First-principles data

Compound  Space group  Case  Functional  Remark  Result  observed
monoclinic zirconium tetrachloride  #13  uniaxial strain ∥ [100]: +2.4%  HSE06@PBE  -  computed smallest direct gap 5.185 eV  -
rhombohedral In$_2$AlGaO$_6$  #146  -  HSE06@PBE  -  computed smallest direct gap 3.630 eV  -
rhombohedral Cu$_3$TeS$_3$Cl  #160  (11$\bar{2}$0) plane strained biaxially by +0.5%  PBE  -  computed smallest direct gap 0.923 eV  -
alpha-quartz silica  #152  -  PBE  -  computed smallest direct gap 6.475 eV  SiO2 (P42/mnm): optical gap = 8.75 eV (single crystal, 290 K, optical absorption threshold)
ZrPtS4  P2/m  -  PBE0@PBE  -  computed smallest direct gap 2.413 eV  -
orthorhombic GeSn$_3$O$_8$  #47  -  PBE  doubtful  computed smallest direct gap 0.572 eV  -
trigonal Mg$_3$STe$_2$  #164  -  PBEsol  -  computed smallest direct gap 1.153 eV  -
rhombohedral Sc$_2$InGaO$_6$  #146  -  r2SCAN  -  computed smallest direct gap 4.147 eV  -
gamma-Ca2SiO4  Pnma  +2.4% biaxial strain in the (010) plane  HSE06@PBE  -  computed smallest direct gap 6.031 eV  -
monoclinic In$_2$ScAlN$_4$  #6  (100) plane strained biaxially by +2%  LDA  -  computed smallest direct gap 1.128 eV  -
NaLiTa2O6  R3  +3% uniaxial strain along [1-100]  PBE0@PBE  -  computed smallest direct gap 5.769 eV  -
cubic perovskite lead metastannate  -  -  revTPSS  -  computed smallest direct gap 2.555 eV  PbSnO3 (Fd-3m): band gap = 2.8 eV (powder, UV-vis diffuse reflectance)
hexagonal tin carbide  #186  -  PBEsol  -  computed smallest direct gap 0.787 eV  -
monoclinic Ga$_3$Al$_3$As$_2$Sb$_4$  #8  (100) plane strained biaxially by -2.4%  HSE06@PBE  -  computed smallest direct gap 0.755 eV  -
Ge$_4$S$_5$Se$_3$  -  two-dimensional structure  HSE06  doubtful: the step to a band edge, which was taken from another method's bands, may not hold here  computed smallest direct gap 0.643 eV  -
rhombohedral InGa$_3$Al$_2$N$_6$  #146  (0001) plane strained biaxially by +1.5%  PBEsol  -  computed smallest direct gap 1.784 eV  -
Al$_6$Se$_5$S  -  two-dimensional structure, ε$_{biax}$ = +2% in plane  HSEsol  -  computed smallest direct gap 2.682 eV  -
cubic CdZn$_3$Se$_4$  #215  -  PBEsol  -  computed smallest direct gap 0.967 eV  CdZn3Se4 (alloy, F-43m): band gap = 2.46 eV (film, 15 K, photoluminescence)
cubic SrCaTiZrO$_6$  #216  lattice fixed to that of SrCaHfZrO$_6$  PBE  -  computed smallest direct gap 2.244 eV  -
orthorhombic Cu$_3$NbS$_2$O$_2$  #35  -  r2SCAN  -  computed smallest direct gap 1.877 eV  -
rocksalt sodium fluoride  -  external pressure of 6 GPa  r2SCAN  -  computed smallest direct gap 7.936 eV  NaF (NaCl structure, Fm-3m) at ambient pressure: band gap = 11.6 eV
orthorhombic TaVO$_5$  #26  lattice fixed to that of TaNbO$_5$  PW91  -  computed smallest direct gap 1.689 eV  -
trigonal Cd$_3$Be$_3$S$_5$Se  #156  under uniaxial strain of +2% in the [0001] direction, other dimensions fixed  PBEsol+D3  -  computed smallest direct gap 1.345 eV  -
rhombohedral Mn$_2$HfTiO$_6$  #146  -  PBE0  -  computed smallest direct gap 3.513 eV; largest spin moment on one atom 4.462 μB  -
Ge4TeSe3  R3m  -  rSCAN  -  computed smallest direct gap 0.210 eV  -
trigonal MgCdZnSe$_3$  #156  -  HSE06@PBE  -  computed smallest direct gap 1.962 eV  -
HfWO5  C2  +1.2% biaxial strain in the (100) plane  r2SCAN  -  computed smallest direct gap 2.798 eV  -
Cu3NbSe2S2  Cmm2  -0.5% biaxial strain in the (001) plane  LDA  -  computed smallest direct gap 1.891 eV  -
tetragonal GaBP$_2$  #115  -  B3LYP  -  computed smallest direct gap 2.149 eV  -
cubic boron nitride  -  (001) plane strained biaxially by -1%  HSE06@PBE  -  computed smallest direct gap 10.55 eV  BN (hexagonal (layered), P63/mmc): smallest direct gap = 6.42 eV (film, 300 K, photocurrent excitation spectroscopy)
tetragonal GeSiC$_2$  #115  -  GW (G₀W₀@LDA)  -  computed smallest direct gap 2.681 eV  -
MgCd2Te3  P3m1  +1.2% uniaxial strain along [11-20]  PBEsol  -  computed smallest direct gap 0.955 eV  -